First-principles data

BiSb3S4Te2 (Cm); r2SCAN0; calculated bandgap 1.42 eV
Al<sub>3</sub>NP<sub>2</sub> (No. 21); LDA (remark: doubtful: the gap is so narrow that the bands may be crossed or inverted); calculated bandgap 0.03 eV
InAg<sub>4</sub>Y<sub>3</sub>O<sub>8</sub> (No. 166); HSE06; calculated bandgap 3.17 eV
Mo<sub>3</sub>Zr<sub>2</sub>N<sub>5</sub> (No. 187); HSE06; calculated bandgap 0.00 eV
CsFrAt<sub>2</sub> (No. 123); SCAN+rVV10; calculated bandgap 3.33 eV
InZn<sub>2</sub>AgSe<sub>4</sub> (No. 121), (001) in-plane biaxial strain of -1.5%; SCAN0; calculated bandgap 2.40 eV
AlCu<sub>2</sub>Mn (No. 225), constrained to the MnNi<sub>2</sub>Al lattice; LDA; calculated bandgap 0.00 eV; vs measured: unstrained AlCu2Mn (Heusler, Fm-3m): band gap 0 eV (metallic, no gap)
HgCd<sub>2</sub>S<sub>2</sub>Te (No. 44), (010) in-plane biaxial strain of +3%; PBEsol (remark: doubtful: the gap is so narrow that the bands may be crossed or inverted); calculated bandgap 0.07 eV
orthorhombic diantimony triselenide, uniaxial strain ∥ [001]: +2%; B3PW91; calculated bandgap 2.02 eV; vs measured: unstrained Sb2Se3 (orthorhombic, Pnma): band gap 1.2 eV (0 K, approximate)
MgGeP2 (I-42d), -2% biaxial strain in the (100) plane; r2SCAN; calculated bandgap 1.59 eV; vs measured: unstrained MgGeP2 (sphalerite, F-43m): band gap 2.0 eV
GaNi<sub>4</sub>Ge<sub>3</sub> (No. 229); PBEsol; calculated bandgap 0.00 eV
TiAs<sub>2</sub>O<sub>6</sub>Br<sub>2</sub> (No. 147); SCAN0 (remark: doubtful: the cells may differ in a second way, such as a distortion that only some of them made, so their differences needn't come from the stated change); calculated bandgap 3.57 eV
ordered W<sub>0.75</sub>Mo<sub>0.25</sub>S<sub>2</sub> (No. 187); r2SCAN+rVV10; calculated bandgap 0.95 eV; vs measured: W0.75Mo0.25S2 (alloy, P63/mmc): optical gap 1.9 eV (1 layer, reflectance contrast at room temperature)
Mn<sub>2</sub>N (dimanganese nitride) (No. 58); BLYP; calculated bandgap 0.00 eV
KClF<sub>2</sub> (No. 12); HSE06 (remark: doubtful: it relaxed to a cell whose proportions differ from the given one's by over 8%); calculated bandgap 5.29 eV
β-gallium sesquiselenide, (001) in-plane biaxial strain of +1.6%; DD-r2SCANH; calculated bandgap 2.40 eV; vs measured: unstrained Ga2Se3 (β, Cc): band gap 1.96 eV (300 K, indirect, electroabsorption)